Ruddlesden–Popper Sr₃Ti₂O₇; r²SCANh; theoretical band gap: 3.21 eV; vs measured: band gap = 3.14 eV (powder, UV-visible diffuse reflectance)
K1 La2 Nb1 O6 (space group C2/m, no. 12); HSE; theoretical band gap: 5.31 eV
Mg4Te3S (space group P-4m2); DD-RSH-CAM with spin-orbit coupling; theoretical band gap: 3.39 eV
S2 Sc1 Tl1 (space group P6₃/mmc, no. 194); HSE; theoretical band gap: 1.44 eV; vs measured: band gap = 1.51 eV (optical)
Dy1 O4 Ta1 (space group P1̄, no. 2); r²SCAN (remark: 4f levels left out); theoretical band gap: 4.26 eV
N2 Nb1 Sc1 (space group P6₃/mmc, no. 194); HSE; theoretical band gap: 0.42 eV
Ca5 O6 V1 (space group C2/m, no. 12); HSE; theoretical band gap: 3.16 eV
B2 H10 N2 (space group Pc, no. 7); HSE; theoretical band gap: 7.53 eV
SiTeS (space group P21/c); HSE; theoretical band gap: 2.67 eV
Li1 O9 P3 Pb1 (space group P1̄, no. 2); r²SCANh; theoretical band gap: 6.00 eV
InSbSe (space group Pnma); HSE; theoretical band gap: 1.47 eV
Ge1 Si2 Te6 (space group C2/c, no. 15); HSE; theoretical band gap: 1.00 eV
Ba2Lu2O5 (space group Ima2); DD-r²SCANH with spin-orbit coupling; theoretical band gap: 4.78 eV
In1 S1 Si1 (space group R3̄m, no. 166); HSE; theoretical band gap: 1.66 eV
Ca3 Ge3 O12 Tm2 (space group Ia3̄d, no. 230); r²SCAN (remark: 4f levels left out); theoretical band gap: 4.12 eV
Al8SbP7 (space group F-43m); r²SCAN; theoretical band gap: 1.15 eV
Lu2 O7 Si2 (space group P4₃2₁2, no. 96); HSE; theoretical band gap: 7.03 eV; vs measured: Lu2 O7 Si2 (C2/m): optical gap = 7.15 eV (10 K, exciton peak in synchrotron VUV luminescence excitation)
Pr2 S2 Se1 (space group P3̄m1, no. 164); HSE (remark: 4f levels left out); theoretical band gap: 2.74 eV
As2 Fe1 S4 (space group Pnma, no. 62); HSE; theoretical band gap: 1.48 eV
Gd(CN2)Cl (space group P21/m); r²SCAN; theoretical band gap: 3.21 eV
Pr1 Pt1 Sb1 (space group P6₃mc, no. 186); r²SCAN (remark: 4f levels left out); theoretical band gap: 0.00 eV
Lu4Zr3O12 (space group P-1); r²SCAN; theoretical band gap: 4.59 eV
Ca1 Mo1 O4 (space group C2/m, no. 12); G0W0 with spin-orbit coupling; theoretical band gap: 7.09 eV; vs measured: Ca1 Mo1 O4 (I41/a): band gap = 3.87 eV (powder, optical band gap)
Ag2 In2 S5 Zn1 (space group Cm, no. 8); HSE; theoretical band gap: 1.27 eV